| Crystal | Symmetry | System | Method | Remark | Result | experimental value |
|---|---|---|---|---|---|---|
| Ta$_{7}$WSi$_{16}$(001) | I4/mmm | - | r2SCAN meta-GGA | - | γ$_{surf}$ 2.03 J/m2 | - |
| Li$_{11}$CuMo$_{6}$O$_{24}$(01-1) | P1 | - | r2SCAN meta-GGA | - | γ$_{surf}$ 0.43 J/m2 | - |
| TiVSb$_{4}$ | P2/m | - | r2SCAN meta-GGA | - | formation energy -0.19 eV/atom | - |
| Pt$_{2}$ZnAl | P4/mmm | - | r2SCAN+rVV10 | - | mean atomic volume 14.1 A^3/atom | - |
| NiS(111) | P4$_{2}$/m | no spin | r2SCAN meta-GGA | - | electron work function 5.05 eV | - |
| BaSi7P10 | P1 | - | HSE06 hybrid DFT | - | theoretical smallest direct band-gap energy E$_{g}$,dir 1.44 eV | - |
| HgBe$_{3}$Te$_{4}$ | P6$_{3}$mc | - | r2SCAN+rVV10 | - | formation energy -0.35 eV/atom | - |
| PdO2 | Pnnm | - | HSE06 hybrid DFT | - | theoretical smallest direct band-gap energy E$_{g}$,dir 2.25 eV | - |
| BeB$_{16}$N$_{16}$ | P3m1 | - | r2SCAN meta-GGA | - | crystallographic density D$_{x}$ 3.45 g/cm^3; energy of cohesion 6.64 eV/atom | - |
| HgMnWO$_{6}$ | P312 | - | r2SCAN+U | - | formation energy -1.67 eV/atom | - |
| Ti$_{2}$Ta$_{3}$W$_{2}$N$_{8}$(0001) | P6$_{3}$/mmc | - | r2SCAN meta-GGA | - | γ$_{surf}$ 0.05 J/m2 | - |
| Lu6Pt7Cu | R-3 | (41-50) surface | r2SCAN meta-GGA | - | γ$_{surf}$ 1.40 J/m2 | - |
| Mn2Fe7Si3 | P-1 | (010) surface | RPBE | - | DFT (RPBE) adsorption energy for O* -0.86 eV; ΔE_NH$_{2}$* (RPBE) -0.71 eV; energy of adsorption of O minus that of NH$_{2}$ using the Hammer–Hansen–Nørskov revised PBE (RPBE) functional -0.15 eV | - |
| Fe$_{8}$Ga | P-3m1 | - | r2SCAN meta-GGA | - | shear elastic modulus 68 GPa; modulus of elasticity 181 GPa | - |
| Cu$_{9}$Mg$_{2}$GaSn$_{4}$Te$_{16}$ | P2 | - | r2SCAN+rVV10 | - | net magnetic moment μ 0.00 μ_B/atom | - |
| Mg$_{4}$Ta$_{2}$O$_{9}$ | P1 | - | r2SCAN meta-GGA | - | mean atomic volume 11.2 A^3/atom | Mg4Ta2O9 (P-3c1): volume 10.82 Å³/atom (diffraction) |
| Be2SeS | Pna21 | P on S's site | the study of a defect (r2SCAN, against HSE06's band edges, with one trapped carrier's self-interaction removed) | - | formation energy of the defect with the Fermi level at mid-gap, under growth conditions that favour it 0.29 eV | - |
| BiInTeO$_{6}$ | P-31c | - | HSE06 hybrid DFT | - | theoretical VBM–CBM gap 3.34 eV | - |
| Si | I-43m | - | r2SCAN meta-GGA | - | mean atomic volume 22.1 A^3/atom | Si (Fd-3m): volume 20.02 Å³/atom (298 K, diffraction) |
| SrSbO3 | P21/c | - | HSE06 hybrid DFT | - | net magnetic moment μ 0.00 μ_B/atom | - |
| Sc$_{3}$BO$_{6}$ | Pnma | H interstitial | r2SCAN, against HSE06's band edges | - | donor level below the CBM 1.55 eV; acceptor energy level E$_{A}$ measured from the top of the valence band 4.55 eV; depth ΔE of the deepest defect level from the closer of E$_{c}$ and E$_{v}$ 1.55 eV; formation energy of interstitial H⁺ with the Fermi level at the valence band maximum (H$_{2}$ gas reference) -2.61 eV | - |
| Ru3Rh | P21/m | - | r2SCAN meta-GGA | - | crystallographic density D$_{x}$ 12.45 g/cm^3; energy above the convex hull of competing phases 10 meV per atom; energy of cohesion 6.07 eV/atom; DOS at the Fermi level 0.81 per eV per atom | - |
| Ca$_{6}$HgSn$_{2}$Te$_{9}$ | P-31m | - | r2SCAN meta-GGA | - | shear elastic modulus 20 GPa; modulus of elasticity 52 GPa | - |
| Hf3Os2Bi2 | I4/mmm | - | r2SCAN meta-GGA | - | net magnetic moment μ 0.00 μ_B/atom | - |
| PbGe$_{24}$Si$_{11}$O$_{72}$ | P2 | - | HSE06 hybrid DFT | - | theoretical VBM–CBM gap 4.42 eV | - |
| CsHf$_{12}$Ge$_{12}$Sb$_{8}$Te$_{4}$ | Fmmm | - | r2SCAN+rVV10 | - | theoretical VBM–CBM gap 0.00 eV | - |
| BaNi$_{5}$Ga$_{3}$ | Cmme | - | r2SCAN meta-GGA | - | net magnetic moment μ 0.00 μ_B/atom | - |
| CrV$_{3}$MoO$_{12}$ | C2 | - | r2SCAN+U | - | mean atomic volume 11.8 A^3/atom | - |
| Ni4GeAs | Pnma | (111) surface, no spin | r2SCAN meta-GGA | - | electron work function 4.83 eV | - |
| WMoNi2P4 | Pmmn | (021) surface | PET-MAD, on structures that it relaxed and DFT didn't | on (021), C next to P and W, O to W | MLIP activation barrier E$_{a}$ for CO dissociation from the gas phase at MLIP-optimized geometries 0.72 eV; dissociation barrier of adsorbed CO (MLIP, on MLIP-relaxed structures) 2.69 eV; transition-state energy E$_{TS}$ for dissociative adsorption of CO (ML force field for both relaxation and energies) 0.72 eV; co-adsorption energy of neighbouring CO fragments from a machine-learning interatomic potential at its own optimised geometries -0.13 eV | - |
| Pb3Ta2S4 | R-3m | (0001) surface | vdW-DF3-opt2 | - | electron work function 3.32 eV | - |
| BiAlCl$_{4}$ | R3 | - | r2SCAN meta-GGA | - | crystallographic density D$_{x}$ 2.62 g/cm^3; energy above the convex hull of competing phases 35 meV per atom; energy of cohesion 3.26 eV/atom | - |